Simulation summary

Q: What does an optimally tuned hybrid (PBE-based, with a spin-orbit correction) give for BaB5O7N [P21]?
A: The calculated Eg^dir − Eg (optimally tuned hybrid) is 0.00 eV.

Task: estimate the r2SCAN+rVV10 result for NiZnAsBr [I4/mmm].
Answer: formation enthalpy -0.3 eV/atom

Task: estimate the r2SCAN+U result for CuCoB2O5 [C2/c].
Answer: density 4.12 g/cm³ and formation energy with respect to competing phases 41 meV atom⁻¹

Task: estimate the DFT-LDA result for Ca3Fe4Sn13 [Pm-3n].
Answer: magnetic moment 0.0 Bohr magnetons per atom

Q: What does r2SCAN meta-GGA give for Sr2Mg3O5 [C2/m]?
A: The density is 4.32 g/cm³, the formation energy with respect to competing phases is 74 meV atom⁻¹ and the E_coh is 5.19 eV/atom.

Q: What does r2SCAN meta-GGA give for the (001) surface of Ca3LaCo4N4 [P-42m]?
A: The E_surf is 1.4 J m-2.

Task: estimate the r2SCAN meta-GGA result for a (111)-oriented Nb3Mn20C6 surface [Fm-3m].
Answer: E_surf 1.6 J m-2

Task: estimate the r2SCAN meta-GGA result for Ti4Mn6AlGe [R-3m].
Answer: modulus of elasticity in shear 92 GPa and Young's modulus 202 GPa

Q: What does r2SCAN meta-GGA give for NiTa2NbN4 [Pnnm]?
A: The formation enthalpy is -0.9 eV/atom.

Q: What does r2SCAN meta-GGA give for WB4 [P63/mmc]?
A: The density is 9.13 g/cm³, the formation energy with respect to competing phases is 8 meV atom⁻¹, the E_coh is 6.79 eV/atom and the D(EF) is 0.09 per eV per atom.

Task: estimate the r2SCAN meta-GGA result for GaPa4Se3 [Pm-3m].
Answer: formation enthalpy -1.0 eV/atom

Task: estimate the r2SCAN meta-GGA result for Ba3Sn3N4 [P21/c].
Answer: density 5.32 g/cm³, formation energy with respect to competing phases 54 meV atom⁻¹, E_coh 4.07 eV/atom and D(EF) 0.13 per eV per atom

Task: estimate the r2SCAN+rVV10 result for a (12-30)-oriented In13P11S3 surface [P3] (remark: may be polar).
Answer: E_surf 0.8 J m-2

Q: What does r2SCAN meta-GGA give for K3SnOF5 [P21]?
A: The modulus of elasticity in shear is 15 GPa and the Young's modulus is 39 GPa.

Task: estimate the HSE06 hybrid DFT result for Ga2O3 [Cmc21].
Answer: calculated smallest direct gap 4.40 eV
Measurements on Ga2O3 (β, monoclinic, C2/m) find a smallest direct gap of 4.76 eV.

Task: estimate the r2SCAN+rVV10 result for CuAl2Sn2P5 [P-4].
Answer: density 3.93 g/cm³, formation energy with respect to competing phases 6 meV atom⁻¹ and E_coh 3.99 eV/atom

Task: estimate the r2SCAN meta-GGA result for Ba2Ru2ZnSb4 [P4/nmm].
Answer: formation enthalpy -0.5 eV/atom

Task: estimate the r2SCAN meta-GGA result for CuFe5N4 [Pmm2].
Answer: volume 11 Å³/atom

Task: estimate the r2SCAN+rVV10 result for InTaS4 [P21/c].
Answer: volume 21 Å³/atom

Q: What does r2SCAN+DMFT at 600 K with J = 0.38 eV and a fixed double counting, paramagnetic give for Mn2Ga2C [P63/mmc] (j: 0.38, double counting: fixed, bands: r2scan, kelvin: 600)?
A: The charge gap of the paramagnetic DMFT solution is 0.0 eV, the largest dynamically screened local magnetic moment along a single axis in the paramagnetic phase (DMFT) is 0.60 μ_B and the largest instantaneous local magnetic moment along one axis from DMFT is 1.84 μ_B.

Q: What does r2SCAN+U give for Li2CrVO4 [P4122]?
A: The density is 4.26 g/cm³ and the formation energy with respect to competing phases is 5 meV atom⁻¹.

Task: estimate the r2SCAN meta-GGA result for Hf2Nb2Mn6GaAl [P3m1].
Answer: density 8.66 g/cm³, formation energy with respect to competing phases 12 meV atom⁻¹, E_coh 4.53 eV/atom and D(EF) 0.63 per eV per atom

Task: estimate the r2SCAN meta-GGA result for Ti3C [Cm].
Answer: volume 14 Å³/atom

Q: What does HSE06 hybrid DFT give for zabuyelite (Li2CO3) [C2/c]?
A: The HSE06 Young's modulus is 73 GPa, the modulus of elasticity in shear is 29 GPa, the elastic bulk modulus is 58 GPa, the smallest directional shear modulus is 11.0 GPa and the relative contribution of the least compressible direction to the bulk compressibility is 7.5 %.
In experiments on it, the bulk modulus is 31.5 GPa (powder, high-pressure neutron diffraction).

Q: What does r2SCAN+rVV10 give for ZnBe2S3 [C2]?
A: The volume is 16 Å³/atom.

Q: What does r2SCAN meta-GGA give for NiBe2 [Pnma]?
A: The volume is 8 Å³/atom.

Task: estimate the r2SCAN meta-GGA result for ZrB3 [P-6m2].
Answer: volume 10 Å³/atom

Q: What does r2SCAN meta-GGA give for ZnRh2O5 [P63/mmc] (remark: the magnetic order is undecided)?
A: The maximum local moment m_max is 0.24 μ_B, the saturation magnetic polarisation Js is 0.06 T, the absolute spin polarisation at the Fermi level is 22 % and the energy of the lowest non-ferromagnetic order relative to the ferromagnetic state is 0.0 meV per magnetic atom.

Q: What does r2SCAN+rVV10 give for Mg4(BN2)(CN2)2F [P21/m]?
A: The magnetic moment is 0.0 Bohr magnetons per atom.

Task: estimate the r2SCAN meta-GGA result for Ge2WO5 [P-1].
Answer: density 7.26 g/cm³, formation energy with respect to competing phases 90 meV atom⁻¹ and E_coh 5.50 eV/atom

Q: What does r2SCAN+rVV10 give for Cr4SeS5 [C2]?
A: The formation enthalpy is -0.9 eV/atom.

Task: estimate the DFT (PBEsol) result for a (01-12)-oriented La2Ru3Ge surface [R-3m].
Answer: E_vac − EF 3.5 eV